Computed values

| Formula | Space group | Case | Functional | Remark | Result | expt. |
|---|---|---|---|---|---|---|
| NbSnS2Se2 | P3m1 | - | PBE+D3(BJ) | - | enthalpy of formation -0.66 eV/atom | - |
| ordered Ta0.5Nb0.5W | P2/m | +3% uniaxial strain along [010] | MACE-MPA-0 (machine-learned potential) | - | total energy per atom referenced to zero strain 11.20 meV atom⁻¹; uniaxial stress (+ tensile, − compressive) 7.195 GPa | - |
| ordered ZrS1.5Se0.5 | - | 2D slab, +1.6% biaxial strain in its plane | GFN1-xTB (tight binding) | - | total energy per atom referenced to zero strain 5.677 meV atom⁻¹; mean in-plane stress (σ_xx + σ_yy)/2 (negative in compression) 1.437 N/m | - |
| ordered ZnSe0.5Te0.5 | P3m1 | at 8 GPa | Stillinger-Weber (force field) | - | lowest zone-center optical phonon frequency (negative if imaginary) 77.40 cm^-1 | - |
| Ba2BiTaO6 | R-3 | - | r2SCAN+rVV10 | doubtful: it includes the strain energy of another functional's geometry | enthalpy of formation -2.88 eV/atom | - |
| W7Co | Im-3m | - | DFT (LDA) | doubtful | mean atomic volume 14.8 A^3/atom | - |
| In4C2Ge | R3m | - | rev-vdW-DF2 | - | N(E) within ~0.2 eV of E_F 0.317 states/eV per atom | - |
| ordered Mg0.5Zn0.5O | R3m | - | DFT (PBEsol) | without LO-TO splitting | highest-frequency Γ mode without LO–TO splitting 612 cm^-1 | - |
| zinc-blende Si0.5Ge0.5 | - | - | GFN1-xTB (tight binding) | - | Hill shear modulus 38.74 GPa; aggregate Young's modulus Y (VRH) 99.38 GPa; ΔE relative to P-6m2 1.70 meV atom⁻¹; Poisson's ratio from the Hill-averaged bulk and shear moduli 0.283; empirically predicted hardness H_V 5.849 GPa | - |
| CaH2 (calcium hydride) | Fm-3m | - | PET-OMat-S+D3(BJ) (machine-learned potential) | without LO-TO splitting | highest-frequency Γ mode without LO–TO splitting 987 cm^-1 | - |
| Cu3Ti4O12 | Im-3 | - | SevenNet-l3i5 (machine-learned potential) | - | mean atomic volume 10.6 A^3/atom | - |
| CoAg2Al | P3m1 | spins alternating (0001) planes | DFT (PBEsol) | doubtful: it includes the strain energy of another functional's geometry | ΔE vs. the FM-initialized calculation -0.99 meV per Co atom | - |
| wurtzite gallium nitride | P63mc | - | DFT (PBEsol) | - | Hill shear modulus 108.2 GPa; aggregate Young's modulus Y (VRH) 272.4 GPa; elastic modulus C11 346.0 GPa; elastic modulus C12 127.3 GPa; elastic modulus C13 91.62 GPa | shear modulus = 120 GPa (isotropic average), Young's modulus = 295 GPa (nanoindentation), C11 = 374 GPa (wurtzite), C12 = 145 GPa (wurtzite), C13 = 106 GPa (wurtzite, single crystal, bulk) |
| NaLaSn2O6 | Fm-3m | at 5 GPa | mBJ | doubtful | directionally averaged hole effective mass (harmonic mean) 1.415 m₀ | - |
| ordered Hf0.5Ti0.5S2 | P-3m1 | +2.4% uniaxial strain along [0001], other dimensions held | PBE+D3(BJ) | - | total energy per atom referenced to zero strain 1.266 meV atom⁻¹; uniaxial stress (+ tensile, − compressive) 1.002 GPa | - |
| NaYBi6 | P4/mmm | at 1.5 GPa | DFT (PBE) | - | N(E) within ~0.2 eV of E_F 0.462 states/eV per atom | - |
| cassiterite (tin dioxide) | - | - | DFT (PBEsol) | - | mean atomic volume 12.2 A^3/atom | volume = 11.92 Å³/atom (diffraction) |
| SrMn2BiO6 | I4mm | spins ferromagnetic | DFT (LDA) | - | mean atomic volume 11.0 A^3/atom | - |
| W2Se3S | Cm | -3% biaxial strain in the (100) plane | PBE+D3(BJ) | doubtful | electron effective mass 0.40 m₀ | - |
| ordered Sn0.5Ge0.25Si0.25 | Pmm2 | +1% uniaxial strain along [001] | DFT (PBE) | - | unit-cell edge length a 4.272 angstrom; unit-cell parameter b 4.333 angstrom; lattice constant c 6.253 angstrom; volumetric mass density 4.851 g/cm^3; average distance from each atom to its closest neighbor 2.589 angstrom; shortest center-to-vertex distance in the Ge coordination polyhedron 2.518 angstrom | - |
| La2MnSiO6 | P4/mmm | - | WC | - | N(E) within ~0.2 eV of E_F 0.222 states/eV per atom; spin polarisation of the electronic states near the Fermi level -67.22 %; maximum atom-resolved spin moment 3.034 μ_B | - |
| TaNbSe5 | Amm2 | - | DFT (PBEsol) | - | enthalpy of formation -0.38 eV/atom | - |
| AgBiO3 | R-3 | -1.6% biaxial strain in the (0001) plane | DFT (PBEsol) | - | unit-cell edge length a 5.612 angstrom; lattice constant c 15.77 angstrom; volumetric mass density 8.450 g/cm^3; average distance from each atom to its closest neighbor 2.162 angstrom; shortest center-to-vertex distance in the Bi coordination polyhedron 2.128 angstrom; maximum first-shell Bi–neighbour separation r_max 2.189 angstrom | unstrained AgBiO3 (ilmenite-type, R-3): a = 5.641, c = 16.118 Å (296 K, neutron powder diffraction), density = 8.18 g/cm³ (296 K, from unit cell, neutron powder diffraction) |
| Hf3TiVN5 | Imm2 | - | DFT (PBEsol) | doubtful: it includes the strain energy of another functional's geometry | enthalpy of formation -1.96 eV/atom | - |